LAK predicts that tetragonal CaCoGe (P4/nmm) has a density of states within about 0.2 eV of the Fermi energy of 0.565 states/eV per atom.
MS2 predicts that monoclinic AlSbSe (P2₁/m) has a harmonic average of the effective mass of holes over crystal directions of 0.445 m_e.
LDA gives VS (Pnma) a density of states within about 0.2 eV of the Fermi energy of 0.944 states/eV per atom.
TPSSh gives tetragonal NaMoIn₂F₆ (P4/mmm) (ordered P4/mmm structure with 33% unlike-atom pairs) a maximum site-projected spin moment of 2.561 μ_B.
r²SCAN gives hexagonal HfNiGa (P-62m) ([0001] axis strained uniaxially by +1%) a cell length a of 6.793 Å, a cell parameter along the c axis of 3.408 Å, a ρ of 11.23 g/cm3, an avg. NN distance rNN of 2.551 Å, a smallest first-neighbour distance of gallium of 2.454 Å and a maximum first-shell Ga–neighbour separation r_max of 2.550 Å.
PET-OMat-S (machine-learned potential) gives monoclinic Au₄Ag₂Li₃ (C2/m) a formation energy per atom of -0.4 eV/atom.
GGA-PBEsol gives orthorhombic AgSn (Cmmm) a formation energy per atom of 0.1 eV/atom.
Experiment gives Ni3In (P63/mmc) a formation enthalpy of -46.93 kJ/mol, or -0.1216 eV/atom (298.15 K, experimental value quoted from Schmid). GGA-PBEsol gives hexagonal Ni₃In (P6₃/mmc) a formation energy per atom of -0.1 eV/atom.